Task: estimate the PBEsol result for ordered Hg0.5Zn0.5Se (I-42d) (under an applied pressure of 4.5 GPa) (remark: without LO-TO splitting).
Answer: highest-frequency Γ mode without LO–TO splitting 249 cm^-1

Task: estimate the PBEsol result for MgHg2Zn3Te6 (P3m1) (-1.2% axial strain in the [0001] direction) (remark: without LO-TO splitting).
Answer: highest-frequency Γ mode without LO–TO splitting 276 cm^-1

Q: What does r²SCAN+D3(BJ) give for TiPt3S6Te2 (P3m1) (remark: without LO-TO splitting)?
A: The highest-frequency Γ mode without LO–TO splitting is 362 cm^-1.

Task: estimate the PBEsol result for indium monoantimonide-IV (Cmcm) (+2.4% axial strain in the [100] direction) (remark: without LO-TO splitting).
Answer: highest-frequency Γ mode without LO–TO splitting 135 cm^-1
Experiment gives unstrained InSb (zincblende, F-43m) a highest zone-centre phonon of 179.6 cm⁻¹ (300 K, polarized micro-Raman).